## hexagonal titanium monosulfide (112̄0) [P6̄m2], slab thickness = 9.8 Å
DFT-PBE results
density of states within about 0.2 eV of the Fermi level: 0.819 states/eV per atom

## MgZnAl4O8 [F-43m], Cl substituting for O (next to 3 Al and 1 Mg), 1 in 16
DFT-PBEsol results
lattice constant a: 8.262 Å
mean distance from the doped site to its 4 nearest neighbours: 2.377 Å
change in volume per atom: 6.037 %

## rhombohedral GeBiSbTe₄ [R3m]
DFT-HSE06 results
remark: doubtful: the step to a band edge, which was taken from another method's bands, may not hold here
theoretical band gap: 0.49 eV
measured: GeBiSbTe4 (trigonal, R-3m): band gap = 0.2 eV

## β-LiAl [Fd-3m], Zn substituting for Al, 3.12% Zn
DFT-r2SCAN results
lattice constant a: 6.315 Å
mean distance from the doped site to its 8 nearest neighbours: 2.661 Å
change in volume per atom: -0.647 %

## NaCl-type scandium arsenide
DFT-PBE results
density of states within about 0.4 eV of the Fermi level: 0.145 states/eV per atom

## triclinic Zn₆Se₃Te₂S [P1]
HSEsol results
theoretical band gap: 1.40 eV

## rock-salt YSe [Fm-3m], (001) surface, 8.5 Å film
DFT-PBEsol results
mean distance to the nearest neighbour: 2.758 Å
distance between the film's outermost nuclei: 6.105 Å
shortest distance between two atoms: 2.653 Å

## 4H-germanium [P6₃/mmc]
DFT-r2SCAN results
lattice constant a: 4.004 Å
lattice constant c: 13.14 Å
density: 5.289 g/cm³
mean distance to the nearest neighbour: 2.452 Å
shortest distance between two atoms other than H: 2.450 Å
measured: a = 3.99, c = 13.107 Å (4-layer polytype, powder X-ray diffraction refinement); Ge (Fd-3m): density = 5.33 g/cm³ (300 K, intrinsic)

## Sn3Ge5 [P3m1], P substituting for Ge (site 2 of 5), 20% P
DFT-PBE results
lattice constant a: 4.348 Å
lattice constant c: 13.64 Å
mean distance from the doped site to its 4 nearest neighbours: 2.507 Å
change in volume per atom: -1.785 %

## tetragonal ordered Ta₀.₅Nb₀.₅Te₄ [P422]
DFT-PBE results
bulk modulus: 32 GPa

## SiC [P-6m2], sheet, 4 layers
rev-vdW-DF2 results
theoretical smallest direct gap: 1.722 eV
measured: bulk SiC (3C, F-43m): smallest direct gap = 6.0 eV (298 K)

## ZrPt3Si4 [Pm], neutral Pt vacancy (site 1 of 3), 32-atom cell
DFT-r2SCAN results
mean outward shift of the defect site's first shell of neighbours: -0.179 Å
largest shift of a host atom: 1.482 Å

## cubic Si₄GeC₃ [P4̄3m], P on the Ge site, 1-in-4 replacement
DFT-PBE results
substitution energy: -2.52 eV

## AgInAsI [R3m], (11-20) surface, 6.5 Å film
DFT-PBE results
remark: doubtful: it includes the strain energy of another functional's geometry
surface energy: 0.22 J/m²

## rhombohedral Hf₅CN₄ [R3̄m], neutral O interstitial, 30-atom host supercell
TPSS results
density of states within about 0.4 eV of the Fermi level: 0.225 states/eV per atom

## CuPt-ordered InGaSb2 [R3m], (11-20) surface, 4.5 Å film
DFT-PBE results
theoretical band gap: 1.02 eV
measured: bulk Ga0.5In0.5Sb (alloy, F-43m): band gap = 0.34 eV

## orthorhombic MoGeSi [Pmn2₁]
DFT (LDA) results
lattice constant a: 3.361 Å
lattice constant b: 6.153 Å
lattice constant c: 8.416 Å

## silver, (111)-oriented film, about 10 Å thick, with tin in place of the outermost silver
DFT-PBEsol results
remark: doubtful
density of states within about 0.2 eV of the Fermi level: 0.479 states/eV per atom

## orthorhombic Ca₃Ga₈ [Immm]
DFT-r2SCAN results
density of states within about 0.4 eV of the Fermi level: 0.311 states/eV per atom

## tetragonal ordered Hf₀.₅Ti₀.₅O₂ [P4̄2₁m]
DFT-HSE06 results
theoretical widest gap near the Fermi level: 3.826 eV
theoretical gap between filled and empty levels: 3.826 eV
measured: Hf0.5Ti0.5O2 (orthorhombic, Pbcn): optical gap = 3.42 eV (film, annealed, indirect allowed transition, XPS Hf:Ti 0.38:0.62, optical absorption)

## matlockite (PbFCl) [P4/nmm], In substituting for Pb, under -1.5% of biaxial strain in the (001) plane, 25% In
DFT-PBE results
lattice constant a: 4.081 Å
lattice constant c: 7.519 Å
mean distance from the doped site to its 4 nearest neighbours: 2.404 Å
change in volume per atom: -0.515 %

## cubic ordered Cd₂Sn₀.₅Si₀.₅O₄ [F4̄3m]
HSE06@PBE results
theoretical band gap: 2.14 eV

## orthorhombic Si₂CN₄ [Aea2]
HSE06@PBE results
theoretical band gap: 5.74 eV

## hexagonal ordered HfRuAs₀.₅P₀.₅ [P6̄], Si on the As site (next to 6 Hf and 3 Ru), 1-in-6 replacement
DFT-PBE results
density of states within about 0.4 eV of the Fermi level: 0.469 states/eV per atom

## trigonal AuAg₂ (0001) [P3̄m1], slab thickness = 7.2 Å
DFT-r2SCAN results
work function: 4.60 eV

## L10 FeNi [P4/mmm], (110) surface, 3.5 Å film
DFT-PBEsol results
mean distance to the nearest neighbour: 2.392 Å
distance between the film's outermost nuclei: 1.692 Å
shortest distance between two atoms: 2.369 Å

## R8 silicon [R3̄], Sb at a substitutional site (site 2 of 2), 1-in-32 replacement
GFN1-xTB (tight binding) results
theoretical gap between filled and empty levels: 0.000 eV

## orthorhombic TiW [Cmmm]
DFT-PBEsol results
lattice constant a: 3.137 Å
lattice constant b: 4.503 Å
lattice constant c: 4.424 Å
density: 12.31 g/cm³
mean distance to the nearest neighbour: 2.711 Å
shortest distance between two atoms: 2.711 Å

## orthorhombic Fe₂CoNiB₂ [Fmm2]
DFT-r2SCAN results
net magnetic moment: 1.02 μB per atom

## WMo3S8 [Pmm2], Se substituting for S (site 3 of 4), 1 in 16
PBE+D3(BJ) results
lattice constant a: 3.159 Å
lattice constant b: 12.16 Å
lattice constant c: 5.470 Å
mean distance from the doped site to its 3 nearest neighbours: 2.526 Å
change in volume per atom: 0.937 %

## rhombohedral InCu₃O₂ (0001) [R3̄m], slab thickness = 9.7 Å
PBEsol+D3(BJ) results
theoretical band gap: 0.00 eV

## In3P2As [I-4m2], (100) surface, 8.5 Å film
DFT-HSE06 results
electron affinity: 3.80 eV